First-principles data

PBEsol run on HfTaO4 (P-4m2) finished: density of states within about 0.2 eV of the Fermi level = 0.671 states/eV per atom
WC run on Na2Zn2CSe (P4mm), +3% uniaxial strain along [110], other dimensions held finished: calculated smallest direct gap = 0.582 eV
r2SCAN run on InScO3 (C2/m) finished: formation energy = -2.8 eV per atom
WC run on Ni2AgInSb (P3m1) finished: formation energy = -0.1 eV per atom
SevenNet-0 (machine-learned potential) run on Li2VNbO6 (Amm2) (remark: without LO-TO splitting) finished: highest zone-center phonon frequency = 895 cm⁻¹
RPBE run on RuFeAl2 (P4/mmm) finished: density of states within about 0.2 eV of the Fermi level = 0.912 states/eV per atom, mean Fermi velocity = 3.490 10⁵ m/s, spin polarisation near the Fermi level = -53.15 %, largest spin moment on one atom = 0.955 μB
rev-vdW-DF2 run on Nb2RuAg (P4/mmm) finished: density of states within about 0.2 eV of the Fermi level = 0.946 states/eV per atom, mean Fermi velocity = 3.896 10⁵ m/s
Stillinger-Weber (force field) run on CdZnS2 (P3m1), +2% biaxial strain in the (0001) plane finished: energy relative to the unstrained cell = 8.379 meV/atom, mean in-plane stress, positive in tension = 2.965 GPa
HSE06 run on W2S3Te (P-6m2), P3m1 site ordering, fraction of unlike pairs = 15% (remark: doubtful: it includes the strain energy of another functional's geometry) finished: energy relative to the P3m1 order with 20% unlike pairs = 7.000 meV/atom
PBEsol run on K6MnO4 (P63mc), FM state finished: formation energy = -1.2 eV per atom
r2SCAN run on Li2CdSiTe4 (I-4), strained +2.25% in shear between [100] and [001] (remark: doubtful) finished: mean electron effective mass = 0.62 electron masses
PBEsol run on rhombohedral double perovskite Ba2BiTaO6, under biaxial strain of +1.6% in the (0001) plane finished: lowest optical phonon at the zone centre (negative if imaginary) = 59.03 cm⁻¹
PBE run on Zr2Mo3C3Sn2 (P3m1), external pressure of 6 GPa finished: lattice constant a = 3.307 Å, lattice constant c = 18.31 Å, density = 7.121 g/cm³, mean distance to the nearest neighbour = 2.266 Å, shortest distance from Zr to its first shell of neighbours = 2.794 Å, longest distance from Zr to its first shell of neighbours = 3.307 Å
PBE run on TiVZrS6, atomically thin sheet finished: work function = 5.7 eV
LDA run on K2BiAsSnS6 (P3) finished: hole mass (harmonic mean over directions) = 0.808 m_e
r2SCAN+D3(BJ) run on CrO3 (Ama2), +3% strain along [100], no Poisson relaxation finished: longest distance from Cr to its first shell of neighbours = 1.760 Å
PBEsol run on AlIn3P4 (P-43m) (remark: without LO-TO splitting) finished: highest zone-center phonon frequency = 394 cm⁻¹
LAK run on PtAgCuAl (Pmmm), -0.8% uniaxial strain parallel to [010] finished: density of states within about 0.2 eV of the Fermi level = 0.336 states/eV per atom, mean Fermi velocity = 7.909 10⁵ m/s
LDA run on TiAl (R-3m) finished: density of states within about 0.2 eV of the Fermi level = 1.028 states/eV per atom, mean Fermi velocity = 3.099 10⁵ m/s, energy relative to the P-6m2 structure = 65.82 meV/atom
PBE+D3(BJ) run on Hg4Se3S (P-43m), under biaxial strain of +2.4% in the (001) plane finished: energy relative to the unstrained cell = 2.969 meV/atom, mean in-plane stress, positive in tension = 0.704 GPa
PBEsol run on K2LuCuI6 (Fm-3m) finished: mean electron effective mass = 0.23 electron masses
PBEsol run on LaLuO3 (R-3c) finished: volume = 15 Å³ per atom
r2SCAN+D3(BJ) run on InBN2 (R3) finished: volume = 12 Å³ per atom
PBE run on Ta (Im-3m), external pressure of 5 GPa finished: volume = 18 Å³ per atom [experiment: Ta (Im-3m) at ambient pressure: volume 18.01 Å³/atom (diffraction)]